* TiMoPt4Ag2 [P-4m2]: LDA magnetization M 0.34 Bohr magnetons per atom
* OsRhPtNi [Pmmm], in the FeRhPtNi lattice: LDA DOS near E_F (about ±0.2 eV) 1.425 states/eV per atom, average Fermi velocity 3.100 10⁵ m/s, largest single-site spin moment (m_max) 0.000 μB
* YCo₂In [P6₃/mmc]: MACE-MPA-0 (machine-learned potential) lowest ω_opt(Γ) (< 0 if imaginary) 77.59 cm⁻¹
* ZnGaAsS [R3m], +1.6% equibiaxial strain in (0001), other strain components zero: HSE06 calculated band-gap energy 1.71 eV
* C18H8N4O2 [C2/m], +2% uniaxial strain along [100]: r²SCAN+D3(BJ) elastic strain energy 0.127 meV per atom, applied uniaxial stress (σ > 0 for tension) 0.221 GPa
* HfZr₂NbO₈ [I4/mmm]: PBEsol volume 10.6 Å³/atom
* AuZnAs [P4/nmm]: HSE06 calculated band-gap energy 0.00 eV
* NaLaSn₂O₆ [P4/mmm]: SCAN calculated minimum direct band gap 2.931 eV
* CuPb₄S₂Te₃ [I4mm]: PET-OMat-S (machine-learned potential) lowest ω_opt(Γ) (< 0 if imaginary) -67.26 cm⁻¹
* C12H12S4 [P21/c], at 4 GPa: r²SCAN+D3(BJ) volume 8.5 Å³/atom; vs experiment: C12H12S4 (P21/c) at ambient pressure: volume = 10.66 Å³/atom (296 K, diffraction)
* LuNi₇O₁₂ [Im3̄]: N12 magnetization M 0.08 Bohr magnetons per atom
* Sr₂Au₂Bi [P4/mbm]: HSE06 calculated band-gap energy 0.00 eV
* CaRuAs [P4/nmm]: r²SCAN+D3(BJ) volume 19.4 Å³/atom
* Ta₈Mg [I4/mmm]: r2SCAN volume 18.3 Å³/atom
* AgNa₂VSe₄ [I4̄2m]: HSE06 crystal density 4.273 g cm⁻³, average nearest-neighbour interatomic distance 2.506 Å, length of lattice vector a 7.894 Å, c lattice constant 6.494 Å, ⟨d_NN⟩ (Ag site, 8-fold coordination) 3.149 Å
* beta-acetonitrile (C₂H₃N) [Cmc2₁]: GW (G0W0@PBEsol) calculated minimum direct band gap 10.71 eV